Calculated properties

ordered HgSn₀.₅Ge₀.₅P₂ [I4̄] was studied in MACE-MPA-0+D3(BJ) (machine-learned potential), where its atomic volume equals 23.6 Å^3/atom.
Within rVV10, LiSO₃F [C2/m] is found to have an atomic volume of 12.7 Å^3/atom. Experimentally, it has a volume of 13.50 Å³/atom (diffraction).
Ba₂Ag₂Al₂GaSn₃ [C2] was studied in DFT (r2SCAN), where its atomic volume equals 26.1 Å^3/atom.
TlIn3Ga4C6 [Pm] was studied in DFT (r2SCAN), where its atomic volume equals 15.5 Å^3/atom.